DFT results

Ge1 Hf1 O4 in Cmmm, orthorhombic
functional: GW (G0W0 from PBEsol)
calculated smallest direct gap: 3.435 eV

La1 Nb2 O8 Y1 in C2, monoclinic, [100], [010] shear strain component = +6.75%
functional: PBE0@PBE
calculated smallest direct gap: 6.506 eV

Hf1 S4 Zr1 in C2/m, monoclinic
functional: HSE06@PBE
calculated smallest direct gap: 1.676 eV

AsSbSeTe2, sheet
functional: WC
calculated smallest direct gap: 0.882 eV

Al2 Ga1 N3 in Immm, orthorhombic, uniaxially strained by +0.8% along [100]
functional: HSE06@PBE
calculated smallest direct gap: 4.101 eV
observed: Al2 Ga1 N3 (alloy, P63mc): band gap = 4.87 eV (film, optical transmittance and reflectance)

S1 Sb6 Te8, sheet, strained +2.4% along both in-plane axes
functional: HSE03
calculated smallest direct gap: 0.885 eV

beta-Ge₃N₄ in P6₃/m, hexagonal
functional: r2SCAN+rVV10
calculated smallest direct gap: 2.691 eV

In1 N4 Sc3 in Pmm2, orthorhombic
functional: HSE
calculated smallest direct gap: 2.480 eV

Cd1 O3 Si1 in Pmn2₁, orthorhombic, under 2 GPa pressure
functional: HSE
calculated smallest direct gap: 3.426 eV
observed: Cd1 O3 Si1 (P21/c) at ambient pressure: band gap = 5.1 eV (powder, 10 K, synchrotron UV-VUV luminescence excitation edge)

Cs2AgInCl6 double perovskite in Fm-3m
functional: HSE06@PBE
calculated smallest direct gap: 2.378 eV

Cd2 Mg1 Te3 in P3m1, trigonal, biaxially strained by +1% in the (0001) plane
functional: HSE06@PBE
calculated smallest direct gap: 1.819 eV

SnSi3O8 in C2/m, -1% uniaxial strain along [010]
functional: HSE06@PBE
calculated smallest direct gap: 5.480 eV

Al2 N1 P1 in P3m1, trigonal, biaxially strained by +1% in the (0001) plane
functional: B3LYP
calculated smallest direct gap: 1.025 eV

Ba2 Hf1 O6 Zr1 in P4/mmm, tetragonal
functional: HSEsol
calculated smallest direct gap: 4.994 eV

In8TeS3Se4 in P3m1, -1% uniaxial strain along [1-100]
functional: PBE+D3(BJ)
remark: doubtful: the gap is so narrow that the bands may be crossed or inverted
calculated smallest direct gap: 0.070 eV

zinc blende GaN in F-43m, cubic, biaxially strained by +2.4% in the (001) plane
functional: GW (G0W0 from PBE)
calculated smallest direct gap: 2.597 eV
observed: unstrained GaN (cubic, F-43m): band gap = 3.3 eV

Cl1 I1 Li2 in P3m1, trigonal
functional: revPBE+SOC
calculated smallest direct gap: 3.859 eV

C1 Mg3 Te1 in Pm-3m, cubic
functional: PBE0@PBE
calculated smallest direct gap: 2.084 eV

Si2 Sn1 in P3m1, trigonal
functional: HSE06@PBE
calculated smallest direct gap: 0.605 eV

O3 Sr1 Ti1 in R3m, rhombohedral
functional: HSE
calculated smallest direct gap: 4.037 eV
observed: O3 Sr1 Ti1 (cubic perovskite): smallest direct gap = 3.75 eV (298 K, Gamma-Gamma)

Al1 O4 P1 in I-4, tetragonal
functional: HSE
calculated smallest direct gap: 7.558 eV

Cs2 F12 Zn3 Zr1 in R-3m, rhombohedral, biaxially strained by +3.6% in the (0001) plane
functional: HSE
calculated smallest direct gap: 6.047 eV

H2 Mg2 O5 Si1 in Imm2, orthorhombic
functional: HSE06@PBE
calculated smallest direct gap: 6.486 eV

Bi4 Br1 O4 P1 in C2/m, monoclinic
functional: HSE
calculated smallest direct gap: 1.003 eV

Mg3 O4 Zn1 in Imm2, orthorhombic, uniaxially strained by -2% along [100]
functional: GGA-PBEsol
calculated smallest direct gap: 2.724 eV

Cd1 Se1 Sn1 Te1 in Pmm2, orthorhombic, at the lattice parameters of PbCdSeTe
functional: PBE+D3(BJ)
remark: doubtful: the gap is so narrow that the bands may be crossed or inverted
calculated smallest direct gap: 0.998 eV

Br1 Cu1 in I4₁/amd, tetragonal
functional: PBE+D3(BJ)
calculated smallest direct gap: 1.638 eV
observed: Br1 Cu1 (F-43m): band gap = 2.94 eV (298 K)

Al2 In1 N3 in P6₃mc, hexagonal
functional: GGA-PBEsol
calculated smallest direct gap: 1.279 eV

O4 Sr2 Zr1 in I4/mmm, tetragonal, at the lattice parameters of Sr₂VO₄
functional: HSE
calculated smallest direct gap: 5.335 eV

LiSbF4 in R-3m
functional: GGA-PBE
calculated smallest direct gap: 3.540 eV

alpha-LiSiNO, uniaxially strained by -2.4% along [010]
functional: HSE06@PBE
calculated smallest direct gap: 7.045 eV

Mo3 Te8 W1 in Imm2, orthorhombic, +1% strain along [001], no Poisson relaxation
functional: rev-vdW-DF2
calculated smallest direct gap: 0.936 eV